According to GGA-PBEsol, the PuRu(110) surface (Pm$\bar{3}$m) (9.4 Å thick film) (remark: doubtful) has a surface energy of 1.3 J/m2.

At the r²SCAN level, ordered AgCl$_{0.5}$I$_{0.5}$ (I$\bar{4}$2d) shows a hole mass (harmonic mean over directions) of 0.675 m_e, a shear modulus (Hill average) of 3.11 GPa, a Young's modulus (Hill average) of 9.02 GPa, an elastic constant C11 of 31.90 GPa, an elastic constant C12 of 29.97 GPa and an elastic constant C13 of 31.90 GPa.

Experiment gives Cd0.25Zn0.75O (alloy, P63mc) a band gap of 2.46 eV (film, near-band-edge luminescence). At the vdW-DF3-opt2 level, ordered Cd$_{0.25}$Zn$_{0.75}$O (R$\bar{3}$m) shows a calculated widest gap near the Fermi level of 0.312 eV and a calculated gap between filled and empty levels of 0.312 eV.

At the r²SCAN level, Ti$_6$Ru$_5$Ir (Immm) shows a lattice constant a of 4.344 Å, a lattice constant b of 6.136 Å, a lattice constant c of 13.02 Å, a density of 9.425 g/cm³, a mean distance to the nearest neighbour of 2.647 Å and a shortest distance between two atoms of 2.644 Å.

At the GGA-PBEsol level, the Zr$_4$Ru(101) surface (I4/m) (12.1 Å thick film) shows a density of states within about 0.2 eV of the Fermi level of 1.087 states/eV per atom.

According to MACE-MPA-0 (machine-learned potential), Pd$_8$Au$_3$ (C2/m) has a volume of 16 Å³/atom.

According to r²SCAN, the Ag$_2$Nb$_3$Se$_6$Te(010) surface (Amm2) (10.2 Å thick film) has a mean distance to the nearest neighbour of 2.598 Å, a distance between the film's outermost nuclei of 8.696 Å and a shortest distance between two atoms of 2.453 Å.

At the HSE level, Pd on the Cu site (Pd$_\text{Cu}$) (site 2 of 4) in Y$_3$Cu$_8$Ga (Cm) (sublattice concentration 1/24) shows a density of states within about 0.4 eV of the Fermi level of 0.424 states/eV per atom.

According to SCAN+rVV10, Sc$_3$Hf$_3$MnTeSe (P$\bar{6}$) has a density of states within about 0.4 eV of the Fermi level of 0.751 states/eV per atom, a spin polarisation near the Fermi level of -2.37 % and a largest spin moment on one atom of 1.922 μB.

According to GGA-PBEsol, a neutral Br vacancy (V$_\text{Br}$) in Rb$_4$MnBr$_6$ (R$\bar{3}$c) (simulation box of 44 atoms) has a calculated widest gap near the Fermi level of 2.070 eV and a calculated gap between filled and empty levels of 0.000 eV.

At the GGA-PBEsol level, a neutral Cd-on-As antisite defect (Cd$_\text{As}$) (8-fold site) in CsMg$_2$Cd$_2$As$_3$ (Pmmm) (simulation box of 32 atoms) (remark: doubtful) shows a net spin moment of the cell of 0.407 μB and a largest spin moment on one atom of 0.033 μB.

At the r2SCAN+SOC level, a neutral Sc-on-Zr antisite defect (Sc$_\text{Zr}$) in Sc$_3$ZrSn$_2$ (P$\bar{4}$m2) (simulation box of 24 atoms) shows a density of states within about 0.4 eV of the Fermi level of 0.732 states/eV per atom.